At the HSEsol level, LiCaBiMoO6 (space group Pna21) shows a calculated energy band gap of 4.2 eV.

According to r²SCAN, the (211) surface of Tl2Ge2O7 (space group Fd-3m) has an electron work function of 6.5 eV.

According to HSE06+D3, Sb2Te2S (space group R-3m) has a formation energy per atom of -0.2 eV atom⁻¹.

At the r2SCAN+rVV10 level, LiGdSe2 (space group R-3m) shows a V/N of 23 A^3/atom.

At the HSE06 level, trigonal Li2NbF6 (space group P-31m) shows a calculated minimum direct band gap of 2.28 eV.

According to DD-RSH-CAM with spin-orbit coupling, tetragonal La4Pd2ThTe8 (space group I-4) has a calculated energy band gap of 1.2 eV.

At the r²SCAN level, the (311) face of cubic PtCuBe4 (space group F-43m) shows a surface energy per unit area of 2.3 J/m².

At the r²SCAN level, MS2-LiB (space group P63/mmc) shows a formation energy per atom of -0.2 eV atom⁻¹.

According to r²SCAN, triclinic Cs4Li4Cu2Ga2Se5S3 (space group P1) has a ρ of 4.35 g/cm3, an E_hull (compound itself excluded from the hull) of 23 meV/atom and an atomisation energy per atom of 3.40 eV atom⁻¹.

At the r2SCAN+rVV10 level, orthorhombic TaNbO2NF3 (space group Pnma) shows a calculated minimum direct band gap of 2.34 eV.

At the r2SCAN+rVV10 level, tetragonal Ca4Mg2RuO4 (space group I4/mmm) shows a V/N of 14 A^3/atom.

At the r²SCAN level, the (110) face of tetragonal AgMnS2 (space group I-42d) shows a surface energy per unit area of 0.5 J/m².

According to r²SCAN, the (105) surface of Ta2VO6 (space group I41/amd) has a surface energy per unit area of 1.1 J/m².

At the r²SCAN level, monoclinic Al3O4 (space group C2) shows a calculated minimum direct band gap of 0.98 eV.

According to r²SCAN, monoclinic Mg5Zn4O9 (space group C2/m) has a ρ of 5.13 g/cm3, an E_hull (compound itself excluded from the hull) of 41 meV/atom and an atomisation energy per atom of 4.56 eV atom⁻¹.

At the r2SCAN+rVV10 level, cubic BaMg3HgTe5 (space group P213) shows a ρ of 5.01 g/cm3 and an atomisation energy per atom of 3.11 eV atom⁻¹.

According to HSE06, orthorhombic CaYO(BO3) (space group Pnma) has a calculated minimum direct band gap of 6.06 eV.

According to r²SCAN, hexagonal Ti3O (space group P6/mmm) has a magnetic moment of 0.0 μB/atom.

According to evGW0, Sr2Ag2SeSF2 (space group P4mm) has a calculated energy band gap of 2.7 eV.

According to r²SCAN, the (211) face of orthorhombic LaCrB4 (space group Pbam) has an electron work function of 3.3 eV.

At the HSE06 level, Mg3Al2Si3O12 (space group Ia-3d) shows a calculated energy band gap of 7.1 eV. As measured, it has a band gap of 8.7 eV (pyrope, 300 K, normal-incidence specular reflectance).

At the PBEsol level, hexagonal AcSi2 (space group P6/mmm) shows a V/N of 23 A^3/atom.

At the r2SCAN+rVV10 level, hexagonal BaSn3 (space group P63/mmc) shows a V/N of 32 A^3/atom. When it is measured, the volume is 30.93 Å³/atom (120 K, diffraction).

According to r²SCAN, orthorhombic La2Si3 (space group Imm2) has a V/N of 25 A^3/atom.